## InCuLa₂ (space group P4/mmm, no. 123), keeping the La₂CuAl lattice
GGA-PBEsol results
near-Fermi-level density of states (DOS, window half-width ≈ 0.2 eV): 1.116 states/eV per atom
mean Fermi speed: 2.686 10⁵ m/s

## breithauptite (NiSb) (space group P63/mmc), started as P63/mmc
TPSS results
volume per atom: 17.1 Å3/atom
experimental value: volume 17.28 Å³/atom (diffraction)

## Pb₂SSe (space group P4/mmm, no. 123), +1% uniaxial strain parallel to [001]
MACE-MPA-0 (machine-learned potential) results
remark: without LO-TO splitting
ω_max(Γ): 85 cm-1

## NiCs₆O₄ (space group P6₃mc, no. 186)
PBE+U results
cell parameter a: 10.39 Å
lattice parameter c: 7.003 Å

## TaSi₂CGe₂ (space group P3m1, no. 156)
GGA-PBEsol results
ΔHf: 0.28 eV per atom

## ScFeLa₂O₆ (space group P4/mmm, no. 123), keeping the La₂FeAlO₆ lattice
r²SCAN results
magnetic moment: 0.22 μB/atom

## Pb₂TeS (space group R-3m, no. 166), under uniaxial strain of +2% in the [11-20] direction, other dimensions fixed
GGA-PBE results
strain energy: 2.950 meV per atom
uniaxial stress (+ tensile, − compressive): 1.475 GPa

## Al₃Hf₂C₄ (space group P6₃/mmc, no. 194)
PET-MAD-S 1.6 (machine-learned potential) results
volume per atom: 11.7 Å3/atom

## ScCuS₂ (space group Pmn2₁, no. 31)
AM05 results
remark: doubtful: it includes the strain energy of another functional's geometry
ΔHf: -1.03 eV per atom

## Ga₂TeSe (space group P3m1, no. 156), under an applied pressure of 2 GPa
PBE+D3 results
calculated lowest direct bandgap: 0.365 eV
experimental value: GaTe0.5Se0.5 (alloy, monoclinic, C2/m): band gap 1.8 eV (nanostructure, photoluminescence)

## ZnCdSi₂O₆ (space group R3, no. 146), +3% uniaxial strain parallel to [1-100]
PET-OMAD-S (machine-learned potential) results
volume per atom: 9.9 Å3/atom

## SrCaO₄ (space group I422, no. 97), under uniaxial strain of +3% in the [001] direction, other dimensions fixed
r²SCAN results
lowest zone-centre optic mode frequency (negative when imaginary): 160.8 cm-1

## HgCs₂F₄ (space group I4/mmm, no. 139), under an applied pressure of 2 GPa
r²SCAN results
volume per atom: 21.4 Å3/atom

## Ge₂InSbTe₅ (space group P3m1, no. 156), +3% uniaxial strain parallel to [1-100]
rVV10 results
average lateral strain: -0.996 %

## ZrPb₂GeO₆ (space group Amm2, no. 38)
MACE-MPA-0 (machine-learned potential) results
volume per atom: 14.6 Å3/atom

## GaInAg₂S₄ (space group I-4, no. 82), -1.6% uniaxial strain parallel to [001]
GGA-PBE results
cell parameter a: 5.883 Å
lattice parameter c: 10.89 Å
D_calc: 4.656 g/cc
nearest-neighbor distance averaged over all atoms: 2.403 Å
distance from gallium to the closest atom in its first coordination shell: 2.316 Å
distance from Ga to its farthest first-shell neighbor: 2.316 Å